DFT-PBEsol predicts that GaAl₃As₂Sb₂ in Cm, no. 8 has a volume of 25.8 Å³/atom.

TM predicts that A15 Ta3Au in Pm-3n has a volume of 17.5 Å³/atom. In the lab, it shows a volume of 17.78 Å³/atom (diffraction).

DFT-r2SCAN predicts that ScIn2AlN4 in Amm2 (at 4 GPa) has a volume of 13.6 Å³/atom.

HSE06+D3(BJ) predicts that ZrS2 in R-3m has a volume of 21.6 Å³/atom.

DFT-PBEsol predicts that Al5N2As3 in R3m (at 3 GPa) has a volume of 16.8 Å³/atom.

DFT-PBEsol gives the silver gallium bismuth telluride AgGa₂BiTe₂ in I-4m2, no. 119 a volume of 30.6 Å³/atom.

DFT-PBEsol predicts that La4YBiO6 in C2/m has a volume of 17.5 Å³/atom.

DFT-r2SCAN predicts that Bi2O2Se in I4/mmm (at 2.5 GPa) has a volume of 18.1 Å³/atom. Experiment gives Bi2O2Se (I4/mmm) at ambient pressure a volume of 18.49 Å³/atom (diffraction).

DFT-PBEsol gives HfZrPdZn intermetallic in P4mm, no. 99 a volume of 17.8 Å³/atom.

GFN1-xTB (tight binding) gives InGa2SbN4 in R3m a volume of 14.4 Å³/atom.

DFT-PBEsol predicts that CsKCd2AsP in C2/m has a volume of 30.4 Å³/atom.

DFT-r2SCAN gives CrCo₃Ni intermetallic in Cm, no. 8 (remark: doubtful) a volume of 11.1 Å³/atom.

DFT-HSE06 gives Rb₂LiTeH in P4/mmm, no. 123 a volume of 30.3 Å³/atom.

DFT-r2SCAN predicts that the lanthanum gold indium silicide LaAuIn₂Si in Imm2, no. 44 has a volume of 23.3 Å³/atom.

DFT-PBEsol predicts that Zn8Sn3GeO16 in Cm has a volume of 11.4 Å³/atom.

r²SCAN+SOC gives the niobium chromium carbide NbCr₂C₂ in R-3m, no. 166 a volume of 10.5 Å³/atom.

DFT (LDA) predicts that Sn₃PbCl₄I₄ in P1, no. 1 has a volume of 32.0 Å³/atom.

PET-OMat-S (machine-learned potential) gives the scandium rhodium copper boride ScRh₂CuB in P4/mmm, no. 123 a volume of 13.7 Å³/atom.

r²SCAN+D3(BJ) predicts that Ta₂CSi in Pmc2₁, no. 26 has a volume of 13.8 Å³/atom.

HSE06+D3(BJ) gives HfH₂S₂ in C2/m, no. 12 a volume of 18.3 Å³/atom.

r²SCAN+rVV10 predicts that the lead zirconium oxide Pb₄Zr₃O₁₀ in I4/mmm, no. 139 has a volume of 14.8 Å³/atom.

MACE-MPA-0 (machine-learned potential) gives the cesium actinium selenide CsAcSe₂ in P6₃/mmc, no. 194 a volume of 39.6 Å³/atom.

PET-OMat-S (machine-learned potential) predicts that the sodium lithium antimonide NaLi₂Sb in Fm-3m, no. 225 has a volume of 19.9 Å³/atom.

DFT-HSE06 predicts that Sr₃SSe₂ in P-3m1, no. 164 (+0.5% uniaxial strain along [1-100]) has a volume of 29.7 Å³/atom.